Calculations on LiAlO₂ (space group #166) with TM (remark: doubtful: it includes the strain energy of another functional's geometry) yield an E_f of -2.6 eV atom⁻¹. In experiments on LiAlO2 (phase not stated), the formation enthalpy is -1190 kJ/mol (298 K).
With DFT (r2SCAN), we obtain for ZrCuGe (space group #194) a lowest optical phonon frequency at Γ (imaginary shown as negative) of 76.86 cm^-1.
Calculations on VRhSb (space group #216) (P = 2.5 GPa) with LDA (VWN) yield a D(E) averaged from about 0.2 eV below to about 0.2 eV above EF of 0.953 states/eV per atom, a mean Fermi velocity ⟨vF⟩ of 1.668 10⁵ m/s, a spin polarization around the Fermi energy of 97.28 % and a largest atomic spin magnetic moment of 1.041 μ_B.
Calculations on Ti₂LiSb₃ (space group #115) with DFT (PBEsol) (remark: without LO-TO splitting) yield a top zone-centre optical mode of 414 cm^-1.
Calculations on Zn₂Hg₂SSe₂Te (space group #25) with r2SCAN+D3(BJ)-ATM yield an electron effective mass of 0.05 m_e.
With r2SCAN+SOC, we obtain for CoNi₂Ga (space group #123) a magnetic moment of 0.5 μB/atom.
With hybrid DFT (HSE06), we obtain for Zr₃PbO₈ (space group #121) a theoretical band-gap energy of 3.6 eV.
Calculations on TiRu2IrAl2 (space group Cmmm) with PET-OMat-S (machine-learned potential) (remark: without LO-TO splitting) yield a top zone-centre optical mode of 348 cm^-1.
With DFT (r2SCAN), we obtain for NbAu4 (space group I4/m) (-2.4% uniaxial strain along [001]) an atomic volume of 17 Å³/atom.
Calculations on Mn₆InGaC₂ (space group #225) (under uniaxial strain of +1% in the [001] direction) with PET-OMat-S (machine-learned potential) yield an atomic volume of 12 Å³/atom.
With DFT (PBEsol), we obtain for Hg₂SnGeP₄ (space group #82) (at the lattice parameters of Hg₂SnSiP₄) (remark: without LO-TO splitting) a top zone-centre optical mode of 373 cm^-1.
With optPBE-vdW, we obtain for SrMg2H6 (space group P-31m) an E_f of -0.4 eV atom⁻¹.
Calculations on α-TiPt (+1% biaxial strain parallel to (001)) with DFT (r2SCAN) yield an atomic volume of 16 Å³/atom. Experimentally, unstrained TiPt (Pm-3m) has a volume of 16.26 Å³/atom (diffraction).
Calculations on Li₂Al (space group #63) with SevenNet-0 (machine-learned potential) (remark: without LO-TO splitting) yield a top zone-centre optical mode of 366 cm^-1.
Calculations on Sr₄CaS₅ (space group #139) with hybrid DFT (HSE06) yield an elastic stiffness c13 of 20.53 GPa, an elastic stiffness c33 of 117.6 GPa, an elastic stiffness c44 of 28.73 GPa, a Poisson's ratio (Hill) of 0.226, a polycrystalline longitudinal elastic wave velocity vl of 5.399 km s⁻¹ and a transverse wave speed cT in a polycrystalline solid of 3.213 km s⁻¹.
With DFT (r2SCAN), we obtain for Pt (space group #166) a theoretical band-gap energy of 0.0 eV. As measured, Pt (phase not stated) has a band gap of 0 eV (a metal, no gap).